DFT results

* CuLa2LiO2Se2 in P-4m2, in the unit cell of LiLa2CuO2S2: r²SCAN mean distance to the nearest neighbour 2.401 Å, mean distance from the Se site to its 4 nearest neighbours 2.455 Å
* Ge5HfN8 in R-3m: GGA-PBEsol (remark: doubtful) static dielectric constant 26.5
* L12 trinickel aluminide, (110)-plane biaxial strain: +3.6%, cell clamped out of plane: SOGGA magnetic moment 0.18 μB/atom [experiment: unstrained Ni3Al (Pm-3m): net moment 0.0563 μB/atom (at a low temperature)]
* titanium orthosilicate in I-4, (001)-plane biaxial strain: +3%, cell clamped out of plane: DFT-LDA energy relative to the unstrained cell 26.14 meV/atom, mean in-plane stress, positive in tension 6.796 GPa
* ordered Cd0.625Hg0.375S in P3m1, (0001) biaxial strain, ε = -1%: Stillinger-Weber (force field) energy relative to the unstrained cell 2.007 meV/atom, mean in-plane stress, positive in tension -1.317 GPa
* MnMg2I6 in C2/m: r2SCAN+rVV10 largest spin moment on one atom 4.635 μB
* Rh3IrYCa in R3m: GGA-PBEsol volume 17.3 Å³/atom
* NiNb4 in Fmmm: PET-OMat-S (machine-learned potential) shear modulus (Hill average) 47.09 GPa, Young's modulus (Hill average) 129.6 GPa, Poisson's ratio (Hill average) 0.377, longitudinal speed of sound in a polycrystal 5.290 km/s, transverse speed of sound in a polycrystal 2.354 km/s, elastic Debye temperature 308.6 K